First-principles data

Compound & Symmetry & Case & Theory & Remark & Result & experiment \\
\hline
barium- and tantalum-doped TiO2 anatase (1 Ba and 2 Ta in place of titanium in 16 formula units) & - & stress-free P1 structure, lowest-energy arrangement identified, parent anatase axes, a ≤ b & LDA & not checked against measurements & length of lattice vector a 3.753 Å; lattice parameter b 3.767 Å; cell parameter along the c axis 10.153 Å; V_cell/Z 35.87 Å^3; largest deviation of α, β or γ from 90° 1.4 degrees & - \\
wurtzite-phase ZnO & - & (0001) thin film under +1% biaxial strain & r2SCAN & not checked against measurements & unit-cell dimension a 3.268 Å; unit-cell edge c 5.157 Å & - \\
wurtzite Al0.67Sc0.33N with Zn on 8.33% of the cation sites and O on 8.33% of the anion sites & - & stress-free, one quasi-random Al28Sc16Zn4N44O4 cell & LDA & not checked against measurements & unit-cell dimension a 3.268 Å; unit-cell edge c 4.857 Å & - \\
La2Zn3Ge6 & Cmcm & axes c < a < b & r2SCAN & - & length of lattice vector a 6.002 Å; lattice parameter b 24.942 Å; unit-cell edge length c 5.995 Å & a = 5.969, b = 24.987, c = 5.958 Å (293 K, diffraction, on the paper's own axes) \\
perovskite BaTiO3 & - & (001) film at -3% biaxial strain, space group P4mm, pseudocubic axes a ≤ b & r2SCAN+rVV10 & not checked against measurements & length of lattice vector a 3.885 Å; lattice parameter b 3.885 Å; cell parameter along the c axis 4.205 Å; V_cell/Z 63.48 Å^3; mean bridging-anion bond angle between neighbouring octahedra 172.0 degrees & - \\
Y–Ga co-doped polar o-phase Hf0.5Zr0.5O2 (Pca2_1) with Y on 3.12% and Ga on 3.12% of cation sites, compensated by vacancies on 1.56% of O sites & - & no applied stress, one SQS realization with cell contents Hf15Zr15YGaO63 & HSE06 & not checked against measurements & unit-cell dimension a 5.253 Å; lattice constant b 5.052 Å; unit-cell edge c 5.084 Å & - \\
rock-salt MgO supercell with 1 of its 16 Mg atoms replaced by Be & - & (001) film clamped to the lattice of TiN, space group Cm, pseudocubic axes a ≤ b & r2SCAN+rVV10 & not checked against measurements & length of lattice vector a 4.224 Å; lattice parameter b 4.224 Å; cell parameter along the c axis 4.145 Å; V_cell/Z 18.49 Å^3; largest deviation of α, β or γ from 90° 0.2 degrees & - \\
YPb3 & Pm-3m & - & RPBE & - & length of lattice vector a 4.957 Å & a = 4.814 Å (diffraction) \\
polar orthorhombic (Pca21) HfO2 with Co on 6.25% of the cation sites and compensating vacancies on 3.12% of the O sites & - & no applied stress, one SQS realization with cell contents Hf30Co2O62 & HSE06 & not checked against measurements & unit-cell dimension a 5.233 Å; lattice constant b 5.030 Å; unit-cell edge c 5.083 Å & - \\
rock-salt ScS & - & - & r2SCAN & - & length of lattice vector a 5.209 Å & a = 5.192 Å (Guinier powder X-ray diffraction) \\
polar orthorhombic (Pca21) Hf0.5Zr0.5O2 with Sr on 3.12% of the cation sites and compensating vacancies on 1.56% of the O sites & - & (111) film, equibiaxial strain +1%, one SQS realization, cell contents Zr16Hf15SrO63 & LDA & not checked against measurements & unit-cell dimension a 5.226 Å; lattice constant b 5.025 Å; unit-cell edge c 5.053 Å & - \\
rutile TiO2 with 2 Ti replaced by La and 1 oxygen vacancy in a supercell of 12 formula units & - & stress-free P1 cell, most stable atomic arrangement found, axes from the ideal rutile unit cell (a ≤ b) & r2SCAN+rVV10 & not checked against measurements; the rutile cell is probably only metastable; the rutile cell is partly reconstructed; the rutile cell can't hold a distortion that may lower it & length of lattice vector a 4.503 Å; lattice parameter b 4.707 Å; cell parameter along the c axis 3.222 Å; V_cell/Z 33.95 Å^3; largest deviation of α, β or γ from 90° 4.9 degrees & - \\
polar orthorhombic (Pca21) ZrO2 with La on 6.25% of the cation sites and compensating vacancies on 1.56% of the O sites & - & (111) film, equibiaxial strain -2%, one SQS realization, cell contents Zr30La2O63 & LDA & not checked against measurements & unit-cell dimension a 5.192 Å; lattice constant b 5.020 Å; unit-cell edge c 5.069 Å & - \\
C40 VSi2 & - & - & r2SCAN & - & length of lattice vector a 4.5298 Å; unit-cell edge length c 6.3261 Å & a = 4.571 Å (hexagonal) \\
perovskite-phase SrTiO3 with 1 calcium substituted for titanium and 1 oxygen vacancy for every 8 formula units & - & minimum-energy configuration among those sampled, fully optimized, P1 symmetry, a ≤ b ≤ c in pseudocubic notation & LDA & not checked against measurements & length of lattice vector a 3.872 Å; lattice parameter b 3.897 Å; cell parameter along the c axis 3.906 Å; V_cell/Z 58.94 Å^3; mean bridging-anion bond angle between neighbouring octahedra 166.7 degrees; largest deviation of α, β or γ from 90° 0.5 degrees & - \\
polar orthorhombic (Pca21) Hf0.5Zr0.5O2 with Fe on 6.25% of the cation sites and compensating vacancies on 1.56% of the O sites & - & no applied stress, one SQS realization with cell contents Hf15Zr15Fe2O63 & HSE06 & not checked against measurements & unit-cell dimension a 5.254 Å; lattice constant b 5.038 Å; unit-cell edge c 5.077 Å & - \\
anatase cell of 16 TiO2 units with 4 of its Ti sites occupied by Ta and 1 left vacant & - & most stable ordering identified (P-4m2), optimized at zero stress, undistorted anatase axes labeled so that a ≤ b & r2SCAN+rVV10 & not checked against measurements & length of lattice vector a 3.833 Å; lattice parameter b 3.833 Å; cell parameter along the c axis 9.452 Å; V_cell/Z 34.72 Å^3 & - \\
polar orthorhombic (Pca21) HfO2 with Be on 3.12% of the cation sites and compensating vacancies on 1.56% of the O sites & - & (001) film, equibiaxial strain 0%, one SQS realization, cell contents Hf31BeO63 & LDA & not checked against measurements & unit-cell dimension a 5.182 Å; lattice constant b 4.992 Å; unit-cell edge c 4.987 Å & - \\
zincblende AlN with 8.33% Nd cation substitution & - & no applied stress, one SQS realization with cell contents Al44Nd4N48 & r2SCAN+rVV10 & not checked against measurements & unit-cell dimension a 4.454 Å & - \\
GaN (wurtzite), Sr content 4.17% and Si content 4.17% of cation sites & - & no applied stress, one SQS realization with cell contents Ga44Sr2Si2N48 & PBEsol & not checked against measurements & unit-cell dimension a 3.202 Å; unit-cell edge c 5.215 Å & - \\
OsAl & #221 & - & RPBE & - & length of lattice vector a 3.033 Å & a = 3.001 Å (B2) \\
CuBi & #51 & lattice parameters b < a < c & r2SCAN & without dispersion, so weakly bound layers or chains may lie too far apart & length of lattice vector a 5.141 Å; lattice parameter b 4.243 Å; unit-cell edge length c 8.249 Å & a = 5.189, b = 4.231, c = 7.867 Å (orthorhombic, Co2InTb type, 100 K, Pmma setting, synchrotron powder XRD, on the paper's own axes) \\
half-Heusler MgPdSb & - & - & r2SCAN & - & length of lattice vector a 6.2939 Å & a = 6.284 Å (polycrystal, powder XRD) \\
polar orthorhombic (Pca21) ZrO2 with Ba on 3.12% of the cation sites and compensating vacancies on 1.56% of the O sites & - & (111) film, equibiaxial strain +3%, one SQS realization, cell contents Zr31BaO63 & r2SCAN+rVV10 & not checked against measurements & unit-cell dimension a 5.361 Å; lattice constant b 5.128 Å; unit-cell edge c 5.157 Å & - \\
BaBi3 & #221 & - & r2SCAN & without dispersion, so weakly bound layers or chains may lie too far apart; the lattice has imaginary phonons at 295 K in one or more functionals & length of lattice vector a 5.146 Å & - \\
Y–Ge co-doped polar o-phase ZrO2 (Pca2_1) with Y on 6.25% and Ge on 3.12% of cation sites, compensated by vacancies on 1.56% of O sites & - & no applied stress, one SQS realization with cell contents Zr29Y2GeO63 & LDA & not checked against measurements & unit-cell dimension a 5.204 Å; lattice constant b 5.034 Å; unit-cell edge c 5.055 Å & - \\
Y,W-codoped polar orthorhombic ZrO2 (Pca2₁) with 12.5% Y and 6.25% W on the cation sites & - & no applied stress, one SQS realization with cell contents Zr26Y4W2O64 & r2SCAN & not checked against measurements & unit-cell dimension a 5.321 Å; lattice constant b 5.102 Å; unit-cell edge c 5.124 Å & - \\
Sr-doped wurtzite ZnO with Sr on 16.7% of cation sites & - & no applied stress, one SQS realization with cell contents Zn40Sr8O48 & r2SCAN & not checked against measurements & unit-cell dimension a 3.355 Å; unit-cell edge c 5.313 Å & - \\
Si-substituted Pca2₁ ZrO2, 6.25% of cation sites & - & (111) film, equibiaxial strain -2%, one SQS realization, cell contents Zr30Si2O64 & r2SCAN+rVV10 & not checked against measurements; the polar phase is strongly distorted & unit-cell dimension a 5.264 Å; lattice constant b 5.016 Å; unit-cell edge c 5.038 Å & - \\
Al0.75Sc0.25N (wurtzite), Ca content 8.33% and Zr content 8.33% of cation sites & - & no applied stress, one SQS realization with cell contents Al28Sc12Zr4Ca4N48 & HSE06 & not checked against measurements & unit-cell dimension a 3.338 Å; unit-cell edge c 5.024 Å & - \\
wurtzite GaN with Zn on 16.7% of the cation sites and Si on 16.7% of the cation sites & - & (0001) film at -2% biaxial strain, one quasi-random Ga32Zn8Si8N48 cell & r2SCAN+rVV10 & not checked against measurements & unit-cell dimension a 3.085 Å; unit-cell edge c 5.180 Å & - \\
layered hexagonal AlN co-doped with 8.33 cat% Mg and 8.33 cat% Hf, held flat & - & no applied stress, one SQS realization with cell contents Al40Mg4Hf4N48 & PBEsol & not checked against measurements & unit-cell dimension a 3.358 Å; unit-cell edge c 4.223 Å & - \\